{"formula": "L10 PdHg", "case": "+4.5% shear deformation between [100] and [001]", "xc": "r²SCAN", "average nearest-neighbor distance [Å]": 2.826, "d_min(Hg–first shell) [Å]": 2.826, "longest Hg–X distance (X = first-shell neighbor) [Å]": 3.057}
{"formula": "MgCoZn₂O₆", "sg": "No. 146", "case": "pressurized to 5 GPa", "xc": "PET-OMat-S (machine-learned potential)", "cell volume per atom [Å³ per atom]": 9.8}
{"formula": "Fe2Ni3Cu", "sg": "P4/mmm", "case": "+0.75% biaxial strain in the (110) plane", "xc": "PBEsol+DMFT", "calculated E_gap [eV]": 0.00}
{"formula": "TaNbC2", "sg": "P-3m1", "case": "at 4 GPa", "xc": "r²SCAN", "cell volume per atom [Å³ per atom]": 12.9}
{"formula": "MnFe₃B₄", "sg": "No. 15", "xc": "HSE", "DOS within ~0.4 eV of E_F [states/eV per atom]": 0.247, "spin polarisation in the vicinity of the Fermi level [%]": -27.15, "largest atomic spin magnetic moment [μB]": 2.793}
{"formula": "TiNiSi₄", "sg": "No. 22", "case": "lattice parameters set to TiNiGe₄ values", "xc": "r2SCAN+rVV10", "DOS within ~0.2 eV of E_F [states/eV per atom]": 0.514}
{"formula": "SnPt₂S₂Se₄", "sg": "No. 156", "case": "uniaxially strained by +1.2% along [11̄00]", "xc": "rev-vdW-DF2", "DOS within ~0.2 eV of E_F [states/eV per atom]": 0.151, "E(ε) − E(0) [meV/atom]": 1.020, "uniaxial stress (tension positive) [GPa]": 1.272}
{"formula": "InGa₄P₂Bi₃", "sg": "No. 44", "xc": "HSE", "calculated E_gap [eV]": 0.00}
{"formula": "NbIrCu₄", "sg": "No. 216", "xc": "r²SCAN", "DOS within ~0.2 eV of E_F [states/eV per atom]": 0.199, "shear modulus (VRH average) [GPa]": 95.18, "Young's modulus E in the Hill approximation [GPa]": 250.1, "elastic stiffness c11 [GPa]": 371.7, "elastic stiffness c12 [GPa]": 149.6, "elastic stiffness c44 [GPa]": 85.83}
{"formula": "RuSn₂", "sg": "No. 225", "xc": "r²SCAN", "cell volume per atom [Å³ per atom]": 21.2, "expt.": "RuSn2 (I4/mcm): volume 19.37 Å³/atom (diffraction)"}
{"formula": "Y₂OsPt₃Si₄", "sg": "No. 115", "case": "-1.2% (001) biaxial strain", "xc": "r2SCAN-L", "DOS within ~0.2 eV of E_F [states/eV per atom]": 0.317}
{"formula": "Na₂TaBiO₆", "sg": "No. 146", "xc": "HSE", "calculated lowest direct bandgap [eV]": 2.921}
{"formula": "Pt₃Fe₃Cu₂", "sg": "No. 65", "xc": "PET-OMat-S (machine-learned potential)", "lowest zone-center optical phonon frequency (negative if imaginary) [1/cm]": 79.43}
{"formula": "Ru5Rh", "sg": "C2/m", "case": "+1.2% biaxial strain in the (001) plane", "xc": "GGA-PBEsol", "calculated E_gap [eV]": 0.00}
{"formula": "Mg₃Cd₂Zn₃O₈", "sg": "No. 8", "xc": "r²SCAN", "heat of formation [eV per atom]": -1.98}
{"formula": "Mo₃Co₂NiSi₃", "sg": "No. 156", "case": "uniaxially strained by +2% along [11̄00]", "xc": "HSE", "cell volume per atom [Å³ per atom]": 13.9}